[hybrid DFT (HSE06)] CuNa₂AsS₄ in I-42m: ρ = 2.804 g/cm³, mean nearest-neighbour (NN) spacing = 2.341 Å, unit-cell parameter a = 5.387 Å, cell length c = 12.76 Å, mean distance between the sodium site and the 4 closest atoms = 2.713 Å
[hybrid DFT (HSE06)] calcium aluminum gallium oxide (Ca₄Al₃GaO₁₀) in C2/m: ρ = 3.721 g/cm³, mean nearest-neighbour (NN) spacing = 1.911 Å, unit-cell parameter a = 7.539 Å, lattice constant b = 7.785 Å, cell length c = 8.082 Å, cell angle beta (conventional cell) = 117.6 degrees
[hybrid DFT (HSE06)] cadmium zinc oxide (Cd₃ZnO₄) in P-43m, (110) biaxial strain, ε = -0.5%: ρ = 6.442 g/cm³, mean nearest-neighbour (NN) spacing = 2.067 Å, shortest O–neighbor distance in the first coordination shell = 1.993 Å, longest O–X distance (X = first-shell neighbor) = 2.191 Å, perpendicular strain ε⊥ along the (110) normal = 0.571 %
[DFT (r2SCAN)] CaCuP in P63/mmc: ρ = 4.066 g/cm³, mean nearest-neighbour (NN) spacing = 2.558 Å, unit-cell parameter a = 4.011 Å, cell length c = 7.892 Å, mean distance between the phosphorus site and the 3 closest atoms = 2.316 Å; vs observed: a = 4.06, c = 7.811 Å (powder XRD)
[DFT (r2SCAN)] Ga₂Cu₂SO₃ in Cm: ρ = 5.885 g/cm³, mean nearest-neighbour (NN) spacing = 1.954 Å, unit-cell parameter a = 11.70 Å, lattice constant b = 3.144 Å, cell length c = 5.319 Å, cell angle beta (conventional cell) = 91.42 degrees
[DFT (r2SCAN)] IrSbTe in Pca2₁: ρ = 10.94 g/cm³, mean nearest-neighbour (NN) spacing = 2.664 Å, unit-cell parameter a = 6.447 Å, lattice constant b = 6.456 Å, cell length c = 6.444 Å, mean distance between the antimony site and the 4 closest atoms = 2.693 Å; vs observed: IrSbTe (pyrite type, P213): density = 11.2 g/cm³ (298 K, ordered, X-ray density)
[hybrid DFT (HSE06)] lanthanum indium iron oxide (La₂InFeO₆) in R-3 (remark: not the ground state): ρ = 6.925 g/cm³, mean nearest-neighbour (NN) spacing = 2.097 Å, unit-cell parameter a = 5.747 Å, cell length c = 13.69 Å, mean distance between the iron site and the 6 closest atoms = 2.016 Å
[DFT (r2SCAN)] strontium silver gallium germanide (SrAg₂GaGe) in Imm2: ρ = 6.792 g/cm³, mean nearest-neighbour (NN) spacing = 2.759 Å, unit-cell parameter a = 4.254 Å, lattice constant b = 4.516 Å, cell length c = 11.35 Å, average first-shell bond length around the Ag site = 2.703 Å